DFT results

- Cs<sub>2</sub>Rb<sub>6</sub>AuIn<sub>11</sub> [R-3c, No. 167]: DFT-r2SCAN net spin moment 0.00 μB/atom
- Li<sub>2</sub>Nb<sub>5</sub>Pd [P4/nmm, No. 129], spin-orbit: if heavy: DFT-r2SCAN logarithmic moment ω<sub>log</sub> of the Eliashberg spectral function at the r2SCAN level, after any spin-orbit correction 13.2 meV, r2SCAN London penetration depth λ<sub>L</sub> in the clean limit, including any SOC correction 58 nm, coherence length ξ of the defect-free superconductor from r2SCAN, with any correction for spin-orbit interaction 30 nm, relative width of the superconducting gap distribution on the Fermi surface in r2SCAN, with any spin-orbit coupling correction 69 %, λ × mean-squared phonon energy from r2SCAN (SOC correction included, if any) 291 meV², μ₀H_c(0 K) 139 mT
- GaAl<sub>4</sub>P<sub>5</sub> [Cmc2<sub>1</sub>, No. 36]: DFT-HSE06 calculated minimum direct band gap 2.88 eV
- Y<sub>2</sub>MgAu<sub>6</sub> [I4/mmm, No. 139]: DFT-r2SCAN average volume per atom 19.9 A^3/atom
- CuTaWSe<sub>4</sub> [Pmn2<sub>1</sub>, No. 31]: DFT-r2SCAN shear modulus μ 45 GPa, modulus of elasticity 114 GPa
- HgSnAs2 [I-42d]: HSE06 with spin-orbit coupling E<sub>inv</sub> (HSE06, negative for inverted bands) -0.84 eV
- Li<sub>2</sub>In<sub>3</sub>Sn<sub>3</sub> [I-4m2, No. 119]: DFT-r2SCAN calculated density 5.33 g cm⁻³, decomposition energy ΔE<sub>d</sub> (compound minus competing phases) 13 meV per atom, crystal binding energy relative to isolated atoms 2.72 eV atom⁻¹, DOS at the Fermi level 0.26 per eV per atom
- Sr<sub>3</sub>Hf<sub>2</sub>O<sub>7</sub> [Cmc2<sub>1</sub>, No. 36]: DFT-r2SCAN average volume per atom 14.6 A^3/atom
- AgGe<sub>2</sub>P<sub>3</sub> [Cmc2<sub>1</sub>, No. 36]: HSE06+D3 calculated minimum direct band gap 1.66 eV, calculated density 4.76 g cm⁻³, decomposition energy ΔE<sub>d</sub> (compound minus competing phases) 56 meV per atom
- Rb<sub>2</sub>Pt<sub>3</sub>S<sub>4</sub> [Fmmm, No. 69], temperature: 300: DFT-r2SCAN lattice thermal conductivity κ<sub>L</sub> in the c direction at 300 K from the phonon BTE with the r2SCAN functional 0.36 W m-1 K-1
- ZnGe3Si4As2 [I-4m2]: DFT-r2SCAN net spin moment 0.00 μB/atom
- PbSc3Te6 [R-3], spin-orbit: if heavy: the Boltzmann equation for a metal (r2SCAN, scaled by Ziman's formula, with PBEsol's spin-orbit correction) phonon-limited resistivity at 77 K from the Ziman formula (r2SCAN, including any spin-orbit correction) 12.40 μΩ-cm
- Cd<sub>4</sub>SnAs<sub>2</sub>Se<sub>3</sub> [I-4m2, No. 119]: DFT-r2SCAN net spin moment 0.00 μB/atom
- Ag<sub>2</sub>BiNi<sub>2</sub>V<sub>2</sub>O<sub>8</sub>(AsO<sub>4</sub>) [Cc, No. 9]: r2SCAN+U net spin moment 0.00 μB/atom
- YScSi<sub>2</sub>O<sub>4</sub>N<sub>2</sub> [C2/c, No. 15]: DFT-r2SCAN shear modulus μ 98 GPa, modulus of elasticity 244 GPa
- W<sub>2</sub>Tc<sub>5</sub>Ge<sub>2</sub> [I4/mmm, No. 139]: DFT-PBEsol logarithmic average phonon frequency ω<sub>log</sub> 16.3 meV, intrinsic London penetration depth 56 nm, superconducting coherence length in the clean limit 44 nm, superconducting gap anisotropy on the Fermi surface 66 %, λ × mean-squared phonon energy 294 meV²
- MgGe4Te5 [I4]: r2SCAN+rVV10 average volume per atom 26.6 A^3/atom
- LaHfSi4C2N5 [Cmc21], temperature: 300: DFT-r2SCAN lattice contribution to the thermal conductivity at 300 K, maximized over direction (Boltzmann equation, r2SCAN functional) 4.76 W m-1 K-1, r2SCAN-BTE orientationally averaged lattice thermal conductivity at 300 K in the isotopically pure limit 4.53 W m-1 K-1, relative weight of four-phonon processes in the scattering of heat-conducting phonons at 300 K (r2SCAN Boltzmann transport) 10.2 %, cutoff MFP giving half of the total lattice thermal conductivity at 300 K by the BTE with the r2SCAN meta-GGA 5.4 nm, r2SCAN phonon thermal conductivity in the a direction at 300 K from Boltzmann transport theory 4.61 W m-1 K-1, lattice contribution to the thermal conductivity along b at 300 K (Boltzmann transport, r2SCAN meta-GGA) 4.04 W m-1 K-1
- cristobalite-type boron orthophosphate: DFT-HSE06 average volume per atom 10.7 A^3/atom [experimental value: volume 10.38 Å³/atom (diffraction)]
- Li<sub>2</sub>Mg<sub>3</sub>Ge<sub>2</sub>Te<sub>6</sub> [R-3m, No. 166]: r2SCAN+rVV10 (remark: without LO-TO splitting) highest phonon wavenumber at q = 0 (without LO–TO splitting) 342 cm^-1
- ferric antimonate [I4<sub>1</sub>md, No. 109]: r2SCAN+U calculated density 6.03 g cm⁻³, decomposition energy ΔE<sub>d</sub> (compound minus competing phases) -80 meV per atom [experimental value: FeSbO4 (rutile, P42/mnm): density 6 g/cm³ (powder)]
- MnGeO<sub>4</sub> [P2<sub>1</sub>/c, No. 14], temperature: 300, grain: 20: DFT-r2SCAN (remark: without scattering by spins) lattice contribution to the thermal conductivity at 300 K, maximized over direction (Boltzmann equation, r2SCAN functional) 47.13 W m-1 K-1, r2SCAN-BTE orientationally averaged lattice thermal conductivity at 300 K in the isotopically pure limit 38.26 W m-1 K-1, r2SCAN phonon thermal conductivity in the a direction at 300 K from Boltzmann transport theory 46.99 W m-1 K-1, lattice contribution to the thermal conductivity along b at 300 K (Boltzmann transport, r2SCAN meta-GGA) 31.83 W m-1 K-1, lattice thermal conductivity κ<sub>L</sub> in the c direction at 300 K from the phonon BTE with the r2SCAN functional 38.11 W m-1 K-1
- Be19CrO20 [P-4m2]: PBEsol+U, on the structure from r2SCAN+U, of the electrons alone, at long wavelengths birefringence δ 0.064, refractive index n 1.852
- Ca<sub>2</sub>AgAuTi<sub>4</sub>O<sub>12</sub> [P4<sub>2</sub>/nmc, No. 137]: DFT-r2SCAN bulk modulus 195 GPa